{"formula": "CaPbC2O6", "sg": "R-3", "xc": "DFT (r2SCAN)", "volume [Å³ per atom]": 13.5}
{"formula": "L12 TiPd3", "sg": "Pm-3m", "case": "-2.4% uniaxial strain along [111]", "expt.": "unstrained TiPd3 (Pm-3m): volume = 13.94 Å³/atom (diffraction)", "xc": "rSCAN", "volume [Å³ per atom]": 14.6}
{"formula": "tetradymite-type Bi2Te2Se", "sg": "R-3m", "case": "+3% uniaxial strain along [11-20]", "xc": "r2SCAN+D3(BJ)", "volume [Å³ per atom]": 33.2}
{"formula": "Mg3Y4Ag", "sg": "P4/mmm", "case": "biaxially strained by -1.5% in the (110) plane", "xc": "DFT-PBEsol", "volume [Å³ per atom]": 24.9}
{"formula": "AlAsSiS", "sg": "P3m1", "case": "-0.5% biaxial strain in the (0001) plane", "xc": "HSE06+D3", "volume [Å³ per atom]": 22.7}
{"formula": "C18H14O2Se2", "sg": "P-1", "case": "biaxially strained by -1.5% in the (001) plane", "xc": "rVV10", "volume [Å³ per atom]": 10.5}
{"formula": "CdZnCr3O8", "sg": "P63mc", "xc": "PBE+U", "volume [Å³ per atom]": 11.7}
{"formula": "Mn3AlTe6", "sg": "Pm", "xc": "SevenNet-0 (machine-learned potential)", "volume [Å³ per atom]": 30.0}
{"formula": "La2Rh3Hg", "sg": "R-3m", "xc": "r2SCAN+D3(BJ)-ATM", "volume [Å³ per atom]": 19.9}
{"formula": "Hf3Zr3GeSi2", "sg": "P-62m", "xc": "hybrid DFT (HSE06)", "volume [Å³ per atom]": 19.5}
{"formula": "W2ReS6", "sg": "P-6m2", "xc": "rVV10", "volume [Å³ per atom]": 19.0}
{"formula": "C4H20B4Cl2N2O6", "sg": "P-1", "case": "P = 1 GPa", "xc": "HSE06+D3", "volume [Å³ per atom]": 8.8}
{"formula": "Nb3Se4", "sg": "P63/m", "expt.": "volume = 21.48 Å³/atom (diffraction)", "xc": "vdW-DF-cx", "volume [Å³ per atom]": 21.7}
{"formula": "AgAlSTe", "sg": "I212121", "xc": "PET-OMat-S (machine-learned potential)", "volume [Å³ per atom]": 26.3}
{"formula": "TiSi3O8", "sg": "P2/m", "xc": "DFT-PBEsol", "volume [Å³ per atom]": 8.6}
{"formula": "Mg4Zn3CdSe8", "sg": "C2", "xc": "DFT (r2SCAN)", "volume [Å³ per atom]": 25.2}